{"formula": "TaRu2In", "sg": "Fm-3m", "xc": "BEEF-vdW", "density of states within about 0.2 eV of the Fermi level [states/eV per atom]": 0.159, "mean Fermi velocity [10⁵ m/s]": 2.625}
{"formula": "Cd2HfSnO6", "sg": "R3", "case": "+3% biaxial strain in the (0001) plane", "xc": "DFT-r2SCAN", "volume [Å³ per atom]": 12.9}
{"formula": "LaLuCu2O2Te2", "sg": "P4mm", "xc": "DFT-PBEsol", "theoretical smallest direct gap [eV]": 1.233}
{"formula": "BaZrN2", "sg": "I-42d", "xc": "SOGGA", "hole mass (harmonic mean over directions) [m_e]": 0.901}
{"formula": "K2TlInCl8", "sg": "I-4", "xc": "DFT-PBEsol", "mean electron mass [electron masses]": 0.89}
{"formula": "RbCsPtF6", "sg": "P312", "xc": "r2SCAN+SOC", "mean electron mass [electron masses]": 3.55}
{"formula": "Ti6CoSe2", "sg": "P-62m", "xc": "DFT-r2SCAN", "energy of formation [eV per atom]": -0.72}
{"formula": "CuPt4", "sg": "I4/m", "case": "-0.8% (001) biaxial strain", "xc": "DFT-r2SCAN", "lattice constant a [Å]": 6.083, "lattice constant c [Å]": 3.937, "density [g/cm³]": 19.24, "mean distance to the nearest neighbour [Å]": 2.689, "shortest distance from Cu to its first shell of neighbours [Å]": 2.689, "longest distance from Cu to its first shell of neighbours [Å]": 2.759}
{"formula": "MoCoAl5", "sg": "P4/mmm", "xc": "PET-OMat-S (machine-learned potential)", "elastic constant C44 [GPa]": 81.32, "Poisson's ratio (Hill average)": 0.286, "longitudinal speed of sound in a polycrystal [km/s]": 6.976, "transverse speed of sound in a polycrystal [km/s]": 3.819, "elastic Debye temperature [K]": 513.5}
{"formula": "PbTe (lead(II) telluride)", "sg": "P63/mmc", "xc": "rev-vdW-DF2", "theoretical band gap [eV]": 0.00, "measured": "PbTe (Fm-3m): band gap = 0.29 eV (powder, diffuse reflectance)"}
{"formula": "VMoF6", "sg": "R-3", "xc": "DFT-PBEsol", "bulk modulus [GPa]": 26}
{"formula": "AlBN2", "sg": "P-4m2", "case": "-4.5% uniaxial strain along [100]", "xc": "DFT-PBEsol", "energy relative to the unstrained cell [meV/atom]": 29.75, "uniaxial stress, positive in tension [GPa]": -27.40}
{"formula": "ZnMn2SnO6", "sg": "R3", "xc": "PET-OMat-S (machine-learned potential)", "remark": "without LO-TO splitting", "top optical phonon [cm⁻¹]": 574}
{"formula": "Cu4Zn2Si2Se5S3", "sg": "P1", "xc": "PET-OMAD-S (machine-learned potential)", "shear modulus (Hill average) [GPa]": 31.58, "Young's modulus (Hill average) [GPa]": 83.13, "highest zone-centre vibration of the computed cell [cm⁻¹]": 470.7, "energy of mixing from Cu2ZnSiS4 and Cu2ZnSiSe4 in the Pmn21 structure [meV/atom]": 1.881, "Poisson's ratio (Hill average)": 0.316, "longitudinal speed of sound in a polycrystal [km/s]": 4.862}
{"formula": "Sn5SSe3Te", "sg": "R3m", "case": "+1.5% uniaxial strain along [0001]", "xc": "SevenNet-l3i5 (machine-learned potential)", "energy relative to the unstrained cell [meV/atom]": 0.348, "uniaxial stress, positive in tension [GPa]": 0.274}
{"formula": "Rb2SrOsO6", "sg": "Fm-3m", "case": "on the lattice of K2SrOsO6", "xc": "DFT-PBEsol", "mean distance to the nearest neighbour [Å]": 2.150, "mean distance from the Rb site to its 12 nearest neighbours [Å]": 3.038}
{"formula": "Y5SbP4", "sg": "Immm", "case": "[010]–[001] shear strain: +4.5%", "xc": "SevenNet-0 (machine-learned potential)", "lowest optical phonon at the zone centre (negative if imaginary) [cm⁻¹]": 55.76}
{"formula": "Mg2CdZnO4", "sg": "R-3m", "case": "+2% uniaxial strain along [0001]", "xc": "MACE-MPA-0 (machine-learned potential)", "volume [Å³ per atom]": 10.8}
{"formula": "AlB2-type hafnium diboride", "sg": "P6/mmm", "xc": "rVV10", "lowest optical phonon at the zone centre (negative if imaginary) [cm⁻¹]": 432.8}
{"formula": "Cs2PtF4Cl2", "sg": "I4/mmm", "xc": "DFT-r2SCAN", "lowest optical phonon at the zone centre (negative if imaginary) [cm⁻¹]": 35.19, "mean electronic relative permittivity": 2.692, "long-wavelength refractive index (mean over directions)": 1.641, "birefringence (extraordinary less ordinary index)": 0.159}
{"formula": "IrN2 (iridium pernitride)", "sg": "P21/c", "case": "[100] axis strained uniaxially by -0.75%", "xc": "DFT-HSE06", "remark": "without LO-TO splitting", "top optical phonon [cm⁻¹]": 983}
{"formula": "GaBiTe2", "sg": "C2/m", "xc": "GW (G₀W₀@HSE06)", "theoretical band gap [eV]": 0.36}
{"formula": "YNiLiSi2", "sg": "I-4m2", "xc": "DFT-PBEsol", "remark": "without LO-TO splitting", "top optical phonon [cm⁻¹]": 539}
{"formula": "MoSSe", "sg": "P21/m", "case": "in the unit cell of ZrSSe", "xc": "optB86b-vdW", "density of states within about 0.2 eV of the Fermi level [states/eV per atom]": 0.849}
{"formula": "Sr2Ir2AlSi", "sg": "P4mm", "case": "-4.5% (001) biaxial strain, out-of-plane dimension fixed", "xc": "DFT (LDA)", "density of states within about 0.2 eV of the Fermi level [states/eV per atom]": 0.596, "energy relative to the unstrained cell [meV/atom]": 67.66, "mean in-plane stress, positive in tension [GPa]": -11.38}
{"formula": "Co4Ni2AlIn5", "sg": "I4/mmm", "xc": "DFT-PBEsol", "transverse speed of sound in a polycrystal [km/s]": 2.528, "elastic Debye temperature [K]": 349.0}
{"formula": "CdGeN2", "sg": "R3m", "xc": "rev-vdW-DF2", "energy of formation [eV per atom]": 0.20}
{"formula": "Hf2Ta3Pt", "sg": "R-3m", "xc": "mBEEF", "energy of formation [eV per atom]": -0.42}
{"formula": "Ca4AsSbO", "sg": "I4mm", "xc": "DFT (LDA)", "theoretical smallest direct gap [eV]": 1.229}
{"formula": "SrSnSe2", "sg": "R-3m", "xc": "BEEF-vdW", "remark": "without LO-TO splitting", "top optical phonon [cm⁻¹]": 141}
{"formula": "MnAu4", "sg": "C2/m", "xc": "PBEsol+DMFT", "remark": "not the ground state", "theoretical band gap [eV]": 0.00}
{"formula": "Ta7Cr", "sg": "Cmmm", "xc": "DFT-PBEsol", "lowest optical phonon at the zone centre (negative if imaginary) [cm⁻¹]": 90.07}